Computed values

orthorhombic lithium indium disulfide | DD-RSH-CAM with spin-orbit coupling | offset of the lowest direct gap above the band gap calculated with DD-RSH-CAM: 0.00 eV
copper(I) gallium oxide (R-3m), temperature: 300, grain: 20 | Boltzmann equation in PET-MAD, on a structure that the potential relaxed and DFT didn't | direction-averaged lattice thermal conductivity at 300 K from the phonon BTE with a machine-learning interatomic potential: 25.43 W/(m·K) | MLIP-BTE lattice thermal conductivity κ<sub>L</sub> in the best-conducting direction at 300 K: 39.22 W/(m·K) | lowest directional lattice thermal conductivity at 300 K from the Boltzmann transport equation with a machine-learning interatomic potential: 18.54 W/(m·K) | κ<sub>L</sub>,max/κ<sub>L</sub>,min at 300 K (MLIP, BTE): 2.12 | direction-averaged LTC in the isotopically pure limit at 300 K (MLP-based phonon BTE): 25.92 W/(m·K) | MLIP-predicted mean relative line width of the phonon modes at 300 K from the Peierls-Boltzmann equation: 2.0 %
KNaS<sub>2</sub>Se (Cmc2<sub>1</sub>) | r2SCAN+rVV10 | volume: 24.4 Å³/atom
In<sub>2</sub>K<sub>2</sub>O<sub>6</sub>Sn (C2/m) | r2SCAN's bands fitted to HSE06's (with spin-orbit coupling) | HSE06 band gap of the underlying bands, including spin–orbit coupling: 3.86 eV
H<sub>4</sub>Li<sub>2</sub>Pd (P4<sub>2</sub>/mnm), temperature: 600, bands: hse06, doping: 21 | Boltzmann transport at a constant relaxation time (r2SCAN's bands fitted to HSE06's, with spin-orbit coupling) | Seebeck coefficient at 600 K and an electron concentration of 10²¹ cm⁻³ in the constant relaxation time approximation: -120 μV K⁻¹ | conductivity effective mass m*<sub>c</sub> at 600 K for an electron concentration of 10²¹ cm⁻³: 1.11 m0 | Fermi surface complexity factor at an electron concentration of 10²¹ cm⁻³ and 600 K: 2.9 | (S²σ)_max for electron doping (CRTA, τ = 10 fs, T = 600 K): 40.0 μW/(cm K²) | n-type PF_max (best axis, 600 K, τ = 10 fs): 56.5 μW/(cm K²) | n-type power factor anisotropy at 600 K (best-axis peak over worst-axis value at the same doping): 7.8
stibioclaudetite (AsO<sub>3</sub>Sb) (P2<sub>1</sub>/c) | HSE06+D3 | theoretical E<sub>gap</sub>: 3.46 eV
strontium trisulfide (P-42<sub>1</sub>m) | HSE06 | theoretical direct band gap: 2.60 eV | volumetric mass density: 3.39 g/cm^3 | decomposition energy ΔE<sub>d</sub> (compound minus competing phases): 66 meV atom⁻¹
Ba2Y5Mg6 (I4/mmm) | PBEsol | volumetric mass density: 3.66 g/cm^3 | density of states at the Fermi level: 1.24 per eV per atom
In<sub>2</sub>Te (P-3m1) | r2SCAN+rVV10 | volume: 30.1 Å³/atom
BaSbTl<sub>2</sub> (P4/mmm) | PBEsol | net spin moment: 0.00 μ_B/atom
CdCsSe<sub>3</sub>Y (Cmcm) | HSE06 | theoretical E<sub>gap</sub>: 3.10 eV [lab value: optical gap 2.54 eV (for light along the 11.1 Å axis, at an unstated temperature, by optical absorption, on a single crystal)]
CuSe<sub>3</sub>TlZr (Cmcm) | r2SCAN | clamped-ion permittivity ε<sub>∞</sub> computed with the r2SCAN functional: 11.35
Rb<sub>2</sub>Se<sub>2</sub>Te (Cmc2<sub>1</sub>) | DD-r2SCANH with spin-orbit coupling | minimum direct energy gap less the fundamental gap with the dielectric-dependent hybrid DD-r²SCANH: 0.07 eV
CsTlF2 (R-3m) | r2SCAN | net spin moment: 0.00 μ_B/atom
Cl<sub>2</sub>Ge<sub>2</sub>Se<sub>3</sub> (Amm2) | rev-vdW-DF2 | theoretical E<sub>gap</sub>: 0.77 eV
B<sub>2</sub>O<sub>6</sub>Pb<sub>3</sub> (R-3c) | HSE06, on the structure from r2SCAN, of the electrons alone, at long wavelengths | n (HSE06): 2.124 | HSE06 birefringence: 0.241
TaOIBr (C2/m), temperature: 300 | Boltzmann equation in r2SCAN+rVV10 | directionally averaged lattice thermal conductivity κ<sub>L</sub> at 300 K from the r2SCAN phonon BTE: 10.47 W/(m·K)
B<sub>2</sub>RuY (Pnma) | r2SCAN | E<sub>f</sub>: -0.65 eV per atom
BiPd<sub>5</sub>Si (P4/mmm) | phonons alone in PBEsol, at 300 K | electron mean free path at 300 K: 8.1 nm
Bi<sub>3</sub>KO<sub>6</sub> (R3) | r2SCAN | maximum piezoelectric coupling k² of a plate's thickness-extension mode: 38.9 % | largest longitudinal piezoelectric strain constant d<sub>33</sub>*: 42.8 pC/N | piezoelectric coefficient e<sub>33</sub> along the direction of its maximum: 2.37 C m⁻² | highest longitudinal piezoelectric g coefficient: 165.7 mV m/N | hydrostatic piezoelectric coefficient d<sub>h</sub>: 42.1 pC/N | maximum shear piezoelectric coefficient over all crystal orientations: 35.4 pC/N
Cs2Au2BrCl5 (I4mm) | r2SCAN+rVV10 | volume: 29.9 Å³/atom
P<sub>2</sub>RbRh<sub>2</sub> (I4/mmm) | r2SCAN | 300 K resistivity of 8-nm-wide square nanowires calculated with the r²SCAN functional: 27.2 μΩ·cm
AsILi<sub>3</sub> (P6<sub>3</sub>/mmc) | r2SCAN+rVV10 | E<sub>f</sub>: -0.73 eV per atom
BaPdBi2 (P4/nmm) | r2SCAN | volume: 32.1 Å³/atom
PbSe<sub>3</sub>Sn<sub>2</sub> (Cmc2<sub>1</sub>) | r2SCAN+rVV10 | E<sub>f</sub>: -0.52 eV per atom
BaSnI4 (P2/c) | r2SCAN+rVV10 | E<sub>f</sub>: -1.27 eV per atom
AuIn<sub>4</sub>Li (P4/nbm) | r2SCAN | solar absorptivity of a planar surface: 18 % | −ε<sub>1</sub>/ε<sub>2</sub> at 300 nm: 2.04 | reflectance (300 nm): 76 % | T<sub>vis</sub> (daylight, 10 nm thick film): 16 %
H<sub>3</sub>Na<sub>3</sub>O<sub>2</sub> (Imm2) | PBEsol | net spin moment: 0.00 μ_B/atom
Ba2La2Sb3 (I213) | r2SCAN | volume: 36.6 Å³/atom
SbOF (Pbcm) | the Bethe-Salpeter equation (on r2SCAN's bands) | lowest singlet exciton binding energy from the Bethe–Salpeter equation: 0.670 eV | energy offset ΔE of the lowest optically bright exciton from the lowest singlet state: 316 meV | singlet–triplet energy gap ΔE<sub>ST</sub>: 561.2 meV
PtTl<sub>2</sub> (Fm-3m) | r2SCAN | 300 K resistivity of 8-nm-wide square nanowires calculated with the r²SCAN functional: 25.0 μΩ·cm
Ca3Mg2Cu2As4 (P-3m1) | r2SCAN+rVV10 | volume: 21.0 Å³/atom